Simulation summary

- Pt6Sn2B in C2/m: DFT-r2SCAN worst-axis ρ0λ 28.9 ×10⁻¹⁶ Ω m²
- Sr2FeSbO6 in Fm-3m: r2SCAN+U effective mass of electrons 5.10 m_e
- Fe2Pd3 in I4/mmm: DFT-r2SCAN B0 178 GPa
- CuInAl4S8 in R3m: DFT-r2SCAN stiffness matrix element C11 161 GPa, stiffness matrix element C12 60.4 GPa, stiffness matrix element C13 50.9 GPa, stiffness matrix element C33 180 GPa, stiffness matrix element C44 39.6 GPa, stiffness matrix element C14 18.1 GPa
- Y3Ga5 in Pnma: DFT-r2SCAN Y 4d contribution to N(EF) in states per eV per Y atom 0.64, Ga 4s contribution to N(EF) in states per eV per Ga atom 0.023, Ga 4p contribution to N(EF) in states per eV per Ga atom 0.30
- Fe2HfGe in Fm-3m: DFT-r2SCAN closest Fe–Ge contact distance 2.57 Å, closest Fe–Hf contact distance 2.57 Å
- 4H-elemental silver: DFT-r2SCAN perceptual lightness L* 98, redness (a*) 0.00, yellowness (b*) 2, chroma C* 2
- Y5MgAg6 in Immm: DFT-r2SCAN stiffness matrix element C44 31.3 GPa, stiffness matrix element C55 20.7 GPa, stiffness matrix element C66 29.6 GPa
- Cr3BO6 in Pnma: r2SCAN+U energy separation to the next valence band of the same spin 0.00 eV
- Ca3Cu2O4I2 in I4/mmm: r2SCAN+rVV10 energy separation to the next valence band of the same spin 0.00 eV
- Ti2Mo in I4/mmm: DFT-r2SCAN average on-site plus induced spin moment μs per Ti 0.44 μ_B
- Sc3MgIr2 in P4/mmm: DFT-r2SCAN free-carrier plasma energy without interband screening 3.98 eV, lowest principal unscreened plasma frequency 3.68 eV, position of the lowest plasmon resonance 11.93 eV, quasi-static Q_LSPR (−ε1/ε2) at 633 nm 0.22, opaque-surface solar absorptance α_sol 43 %, daylight transmission at 10 nm thickness 33 %
- K3Na3MnCl8 in R-3m: r2SCAN+U+rVV10 average on-site plus induced spin moment μs per Mn 5 μ_B
- TbNi(SO4)(OH)3 in P212121: r2SCAN+U occupation n_3p per S atom 1.2, occupied S 3p band centre relative to the VBM -7.14 eV, occupation n_2p per O atom 5.0, occupied O 2p band centre relative to the VBM -3.66 eV
- Hg2Mo2O7 in P-1: r2SCAN + spin-orbit coupling energy separation of the spin-split valence bands 0.00 meV, valence-band spin-splitting coefficient α 0.00 eV Å, conduction-band spin splitting 0.00 meV, spin-splitting strength α in the conduction band 0.00 eV Å
- Zr6CuSe2 in P-62m: DFT-r2SCAN mean imaginary part of the interband dielectric function from 800 to 2500 nm 41
- LaScAu2 in P4/mmm: DFT-r2SCAN G 31.6 GPa, E 85.0 GPa, Poisson's ratio 0.34, mass per unit volume 10.6 g/cm³, B 89.3 GPa, universal anisotropy index A^U 0.28
- Ho2CuB4O10 in P21/c: r2SCAN shifted to the HSE06 gap (remark: 4f levels left out) threshold energy for direct absorption of 1 per micrometer 3.95 eV, computed excess of the optical onset over the energy gap 0.12 eV, threshold energy for direct absorption of 10 per micrometer 5.01 eV, direct absorption coefficient at 589 nm 0.00 per μm, ideal PCE at 0.5 μm absorber thickness (direct transitions only) 0.0 %
- EuZn in Pm-3m: DFT-r2SCAN V/N 25.7 Å^3/atom [measured: volume = 27.61 Å³/atom (diffraction)]
- YGaTeO6 in P-31c: DFT-r2SCAN me* (∥ ab) 0.47 m_e, electron effective mass along [001] 0.58 m_e
- VWIr3 in P-1: DFT-r2SCAN V 3d contribution to N(EF) in states per eV per V atom 1.21, W 5d contribution to N(EF) in states per eV per W atom 0.68, Ir 5d contribution to N(EF) in states per eV per Ir atom 0.50
- TlAlCr2O8 in C2/m: r2SCAN + spin-orbit coupling r2SCAN Eg w/ SOC 2.60 eV
- CuAu7 in Fm-3m: DFT-r2SCAN imaginary part of the dielectric constant due to interband transitions at 3 eV 7.7, imaginary part of the dielectric constant due to interband transitions at 5 eV 4.5
- ScPd6Sb2 in C2/m: DFT-r2SCAN mean imaginary part of the interband dielectric function from 800 to 2500 nm 36